How well do first-principles methods describe C8H20Cu2I2N4S4 (P-1)?

Volume. Calculations give 11.81 Å³/atom with PET-OMat-S+D3(BJ) (machine-learned potential), 12.45 Å³/atom with HSE06+D3, 12.18 Å³/atom with rVV10, 11.2 Å³/atom with PET-OMAD-S+D3(BJ) (machine-learned potential), 12.06 Å³/atom with r2SCAN+D3(BJ) and 12.02 Å³/atom with r2SCAN+rVV10. In the lab it is 12.75 Å³/atom (296 K, diffraction).